compound; space group; case; theory; remark; result; measured
SnC (tin carbide); P6_3mc; -; DFT (PBEsol); -; "G_VRH 88.71 GPa; polycrystalline Young's modulus (Hill) 218.4 GPa; C11 264.6 GPa; C12 85.72 GPa; C13 55.54 GPa"; -
full-Heusler GaFeCo2; -; -; r2SCAN meta-GGA; -; B_0 201 GPa; -
AuCdSb; F-43m; -; DFT (PBEsol); -; "theoretical density 10.20 g/cm³; mean nearest-neighbour distance 2.836 Å; lattice parameter a 6.549 Å; average nearest-neighbor distance at the 8-coordinate Au site 2.836 Å"; a = 6.253 Å (cubic)
CuCr2S4 (copper thiochromite); C2/m; -; DFT (PBE); not the ground state; ΔE_f -0.5 eV atom⁻¹; -
SnHfO4; Cmmm; -; PET-OMAD-S (machine-learned potential); -; mean atomic volume 12 Å³/atom; -
Mo2SSe3; -; 2D sheet, +1% uniaxial strain along a shortest lattice vector; DFT (PBE); -; calculated bandgap 1.4 eV; -
cubic perovskite strontium zirconium oxide; -; -; WC; -; mean atomic volume 14 Å³/atom; SrZrO3 (Pnma): volume 13.79 Å³/atom (diffraction)
Al6TiTa; P-6m2; -; PET-MAD-S 1.6 (machine-learned potential); -; mean atomic volume 16 Å³/atom; -